Formula	Space group	System	Method	Remark	Result	measured
Ba₂CuSi₃	Fmmm, orthorhombic	-	r2SCAN	-	DOS near EF (about ±0.4 eV) 0.315 states/eV per atom	-
In3Ga4Sb7	I-4m2	neutral Sb vacancy (site 2 of 4), 28-atom cell	HSE06	-	calculated ε(lowest unoccupied) − ε(highest occupied) 0.000 eV	-
Cu₃Pd₃Sn₂	Pmm2, orthorhombic	neutral Cu-on-Pd antisite defect (Cu_Pd) (site 2 of 2), cell size N_atoms = 32	r2SCAN	-	mean outward NN displacement Δr around the defect -0.031 angstrom; largest displacement magnitude among host-lattice atoms 0.100 angstrom	-
Al₂Au₂Zn	Pmmn, orthorhombic	(100) face, film 10.7 angstroms in thickness	r2SCAN	-	WF 4.65 eV	-
HfO₄Zn₂	C2/m, monoclinic	Ga on the Zn site (Ga_Zn), 1/10 substitution	vdW-DF3-opt1	doubtful: it includes the strain energy of another functional's geometry	substitution energy E_sub 0.94 eV	-
LaPtGeSi	P21/m	Al substituting for Ge, 1 in 8	AM05	doubtful: it includes the strain energy of another functional's geometry	substitution energy E_sub 0.35 eV	-
Ag2BiSbO2S2	Imma	-	r2SCAN+D4	doubtful: it includes the strain energy of another functional's geometry	energy relative to the composition-weighted average of AgBiOS and AgSbOS in their P4/nmm forms -16.51 meV/atom	-
Pt8Al	I4/mmm	-	PBEsol	-	second-order elastic constant C33 345.9 GPa; second-order elastic constant C44 110.4 GPa; Poisson's ratio νH in the Hill approximation 0.357; longitudinal acoustic velocity (polycrystalline average) 4.428 km s⁻¹; shear sound speed (polycrystalline) 2.086 km s⁻¹; Debye temperature from elastic constants 284.6 K	-
CdSTe₃Zn₃	Pm, monoclinic	-	BEEF-vdW	-	calculated widest gap in the density of states around EF 0.840 eV; calculated ε(lowest unoccupied) − ε(highest occupied) 0.840 eV	-
CuMnPt₃	Cmcm, orthorhombic	(001) face, film 7.7 angstroms in thickness	HSE12s	not the ground state	magnetic moment per atom 1.02 μ_B/atom	-
CoFeNi	Pnma, orthorhombic	(001) face, film 3.7 angstroms in thickness	HSE06	doubtful: it includes the strain energy of another functional's geometry	surface formation energy 1.70 J m-2	-
OSiSr₃	Pnma, orthorhombic	-	HSE06	-	calculated widest gap in the density of states around EF 0.805 eV; calculated ε(lowest unoccupied) − ε(highest occupied) 0.805 eV	optical gap = 0.84 eV (from a Tauc plot for a direct gap, at room temperature, by diffuse reflectance, on a pressed powder)